Calculated properties

With HSE12, we obtain for Se$_{S}$ in monazite-type calcium sulphate (1 in 4) a computed widest band gap in the vicinity of the Fermi level of 7.248 eV and a computed electronic gap between occupied and empty levels of 7.248 eV.
Calculations on monoclinic tungsten(VI) oxide (P2$_1$/c) with r2SCAN+rVV10 yield a computed widest band gap in the vicinity of the Fermi level of 2.202 eV and a computed electronic gap between occupied and empty levels of 2.202 eV. Experiment gives WO3 (P21/c) a band gap of 2.71 eV (monoclinic I (γ), quasi-cubic-like crystals, nearly equal {002}, {200}, {020} facets).
Calculations on C substituting for N (next to 4 Sc and 2 Y) in YSc2N3 (Pmmn) (8.33% C) with HSE06 (remark: doubtful: the run may have ended in a false, metastable or unconverged electronic or spin state) yield a computed widest band gap in the vicinity of the Fermi level of 0.421 eV, a computed electronic gap between occupied and empty levels of 0.000 eV, a total magnetic moment per cell of 0.250 Bohr magnetons and a largest local spin magnetic moment μ$_{spin}$ of 0.137 Bohr magnetons.
Calculations on Ag$_{Cd}$ in CsKCd$_2$Sb$_2$ (P-3m1) (1 in 8) with HSE06 (remark: doubtful: a missing or small moment may come from starting with too little spin, or none) yield a computed widest band gap in the vicinity of the Fermi level of 0.553 eV, a computed electronic gap between occupied and empty levels of 0.000 eV, a total magnetic moment per cell of 0.000 Bohr magnetons and a largest local spin magnetic moment μ$_{spin}$ of 0.000 Bohr magnetons.
Calculations on neutral v$_{Mg}$ in Li$_2$MgMnF$_6$ (R3) (40-atom cell) with PBEsol yield a computed widest band gap in the vicinity of the Fermi level of 1.513 eV and a computed electronic gap between occupied and empty levels of 0.000 eV.
With DD-RSH-CAM, we obtain for Ge$_2$N$_2$O (Cm) a computed widest band gap in the vicinity of the Fermi level of 5.748 eV and a computed electronic gap between occupied and empty levels of 5.748 eV.
With HSEsol, we obtain for Au$_{Ag}$ in delafossite silver aluminum oxide (R-3m) (1 in 7) a computed widest band gap in the vicinity of the Fermi level of 2.628 eV and a computed electronic gap between occupied and empty levels of 2.628 eV. Experimentally, undoped AgAlO2 (3-layer polytype, R-3m) has a band gap of 3.2 eV (powder, diffuse reflectance).
With HSE06, we obtain for Pb incorporated on the Al sublattice (Pb_Al) (site 1 of 2) in montebrasite (LiHAlPO₅) (on 1 of 4 sublattice sites) a computed widest band gap in the vicinity of the Fermi level of 3.942 eV, a computed electronic gap between occupied and empty levels of 1.102 eV, a total magnetic moment per cell of 1 Bohr magnetons and a largest local spin magnetic moment μ$_{spin}$ of 0.254 Bohr magnetons.
Calculations on neutral Se$_{Te}$ in KAcSeTe (R3m) (28-atom cell) with SCAN yield a computed widest band gap in the vicinity of the Fermi level of 2.450 eV and a computed electronic gap between occupied and empty levels of 2.450 eV.
With DD-r2SCANH, we obtain for Cd$_3$ZnSe$_2$Te$_2$ (R3m) a computed widest band gap in the vicinity of the Fermi level of 1.392 eV and a computed electronic gap between occupied and empty levels of 1.392 eV.
With HISS, we obtain for zinc-blende InP (F-43m) a computed widest band gap in the vicinity of the Fermi level of 1.877 eV and a computed electronic gap between occupied and empty levels of 1.877 eV. In the lab, it shows a band gap of 1.35 eV (300 K).
With HSE06, we obtain for Si$_{Al}$ in AlB$_2$N$_3$ (P6$_3$mc) (25% Si) a computed widest band gap in the vicinity of the Fermi level of 2.036 eV, a computed electronic gap between occupied and empty levels of 1.007 eV, a total magnetic moment per cell of 1 Bohr magnetons and a largest local spin magnetic moment μ$_{spin}$ of 0.140 Bohr magnetons.
Calculations on neutral Ba$_{i}$ in BaAgAuS$_2$ (C2/m) (30-atom cell) with r2SCAN yield a computed widest band gap in the vicinity of the Fermi level of 1.120 eV and a computed electronic gap between occupied and empty levels of 1.120 eV.
Calculations on scheelite-type barium tungstate (I4$_1$/a) with HISS yield a computed widest band gap in the vicinity of the Fermi level of 7.119 eV and a computed electronic gap between occupied and empty levels of 7.119 eV.
With LDA, we obtain for Na$_{Cu}$ in CuBS$_2$ (I-42d) (1 in 10) a computed widest band gap in the vicinity of the Fermi level of 1.720 eV and a computed electronic gap between occupied and empty levels of 1.720 eV. When undoped CuBS2 (I-42d) is measured, the band gap is 3.61 eV (powder, UV-Vis diffuse reflectance).
Calculations on Sc3InAl4N8 (Pm) with v2-sregTM yield a computed widest band gap in the vicinity of the Fermi level of 2.855 eV and a computed electronic gap between occupied and empty levels of 2.855 eV.